DFT results

According to GGA-PBEsol, rhombohedral Zr4MoC5 [R-3m, no. 166] (+2.4% axial strain along [0001] at fixed cross-section) has a density of states N(E) averaged over approximately EF ± 0.2 eV of 0.240 states/eV per atom, a strain energy of 9.615 meV/atom and a uniaxial stress (tension positive) of 10.76 GPa.
At the GGA-PBEsol level, trigonal InGaN2 [P3m1, no. 156] (+0.75% uniaxial strain parallel to [1-100]) shows a lowest zone-center optical phonon frequency (negative if imaginary) of 105.6 cm^-1.
According to GGA-PBEsol, rutile-type chromium(IV) oxide (rutile-type starting structure) has a density of states N(E) averaged over approximately EF ± 0.2 eV of 0.255 states/eV per atom, a spin polarization P close to the Fermi level of 100 % and a largest local magnetic moment (spin contribution) of 1.717 Bohr magnetons.
According to rSCAN, MgO (magnesium monoxide) (+3% uniaxial strain parallel to [111]) has a reciprocal of the direction-averaged inverse hole effective mass of 0.872 m0.
At the PET-OMat-S (machine-learned potential) level, tetragonal Ag4AuNiSn2 [P-4m2, no. 115] shows a bulk modulus of 83 GPa.
According to GGA-PBEsol, tetragonal Mn6ZnGeC2 [P4/mmm, no. 123] has a net magnetic moment μ of 0.84 μB per atom.
According to GGA-PBE, C11b niobium disilicide (ε_biax = -0.5% in the (001) plane) has a lowest zone-center optical phonon frequency (negative if imaginary) of 267.8 cm^-1.
At the GGA-PBE level, cubic perovskite rubidium trifluorozincate (ε_biax = +2% in the (110) plane) shows a calculated min. direct gap of 4.554 eV.
According to LDA (VWN), trigonal PtMoSe3Te [P3m1, no. 156] has a density of states at the Fermi energy of 0.446 states/eV per atom.
According to PBE0@PBE, huanzalaite (magnesium wolframate) (ε_biax = +0.8% in the (100) plane) has a calculated min. direct gap of 5.876 eV. In experiments on unstrained MgWO4 (wolframite, monoclinic, P2/c), the band gap is 4.06 eV.
According to GGA-PBE, B1 chromium(III) nitride (remark: not the ground state; doubtful) has an average volume per atom of 9.1 Å^3/atom. Measurements on CrN (Fm-3m) find a volume of 8.92 Å³/atom (diffraction).
According to DFT-LDA, rhombohedral Ca2N (calcium subnitride) [R-3m, no. 166] (remark: doubtful: it includes the strain energy of another functional's geometry) has a ΔHf of -1.02 eV atom⁻¹.
According to GGA-PBEsol, a two-dimensional (2D) nanosheet of NbWTe4 (uniaxial Δa/a0 = +3%, with a the shortest lattice vector) (remark: doubtful: the average over energy may be far from the value at the Fermi level itself, and can even change the other way) has a density of states N(E) averaged over approximately EF ± 0.2 eV of 0.683 states/eV per atom.
At the GGA-PBEsol level, paraelectric LiNbO3 [R-3c] shows a calculated min. direct gap of 2.646 eV. Experimentally, LiNbO3 (R3c) has a smallest direct gap of 3.9 eV (single crystal, 298 K, direct transition).
According to GGA-PBEsol, cubic NbRu2Pt [Fm-3m, no. 225] (remark: doubtful: the cell is unstable against strain in DFT) has an elastic modulus C11 of 177.5 GPa, an elastic modulus C12 of 329.4 GPa and an elastic modulus C44 of 154.0 GPa.
At the PBE+D3(BJ) level, hexagonal MoSSe [P-6m2, no. 187] (ε_biax = -2% in the (0001) plane) shows a strain perpendicular to the (0001) plane of 0.752 %.